| Crystal | Symmetry | Case | Theory | Result | experiment |
|---|---|---|---|---|---|
| tetragonal Mg3Hg2Se5 | I-4m2 | +1.5% (001) biaxial strain, out-of-plane dimension fixed | hybrid DFT (HSE06) | mean distance to the nearest neighbour 2.632 Å; shortest distance from Se to its first shell of neighbours 2.604 Å; longest distance from Se to its first shell of neighbours 2.694 Å | - |
| triclinic CdPb5S2Se4 | P1 | - | revM11 | calculated band gap 5.15 eV | - |
| MnFeGe | Pmmn | - | DFT-PBEsol | energy of formation -0.14 eV/atom | - |
| hexagonal Y6FeAs2 | P-62m | - | DFT (LDA) | net moment 0.00 μB/atom | - |
| monoclinic C5FeSe5 | C2/c | - | DFT (LDA) | mean electron mass 4.18 m_e | - |
| MnRhPd6 | P4/mmm | - | PBEsol+DMFT | largest lasting moment of a d shell in the paramagnet 4.111 μB; largest instantaneous moment of a d shell 4.189 μB | - |
| monoclinic Ge2ZnO3 | P21/m | - | r²SCAN+rVV10 | calculated band gap 0.98 eV | - |
| CaTe | Pm-3m | at 1.5 GPa | DFT-PBEsol | volume 28.0 Å³/atom | CaTe (Fm-3m) at ambient pressure: volume 31.93 Å³/atom (diffraction) |
| triclinic Ta2Ga2O2BrCl7 | P1 | - | rev-vdW-DF2 | volume 23.4 Å³/atom | - |
| trigonal Ga6N2P3As | P3m1 | - | PET-OMAD-S (machine-learned potential) | energy of formation -0.24 eV/atom | - |
| orthorhombic Pt2CuAl | Pmmm | - | DFT (LDA) | density of states within about 0.2 eV of the Fermi level 0.233 states/eV per atom; mean Fermi velocity 8.593 10⁵ m/s; energy relative to the P4/mmm structure 21.77 meV/atom | - |
| rhombohedral CdLa2MnO6 | R-3 | - | DFT-PBEsol | hole mass (harmonic mean over directions) 2.835 m_e; shear modulus (Hill average) 36.60 GPa; Young's modulus (Hill average) 101.3 GPa; elastic constant C11 237.7 GPa; elastic constant C12 127.0 GPa; elastic constant C13 90.18 GPa | - |
| cubic Y2MnS4 | Fd-3m | uniaxial strain ∥ [001]: +3% | PET-OMat-S (machine-learned potential) | volume 24.6 Å³/atom | - |
| TaCl3Br | C2/m | - | r²SCAN+D3(BJ) | bulk modulus 17 GPa | - |
| monoclinic Sr2LaWO6 | C2/m | - | AM05 | density of states within about 0.2 eV of the Fermi level 0.413 states/eV per atom | - |
| cubic HfLi4Zn | F-43m | - | PET-OMat-S (machine-learned potential) | lowest optical phonon at the zone centre (negative if imaginary) 80.51 cm⁻¹ | - |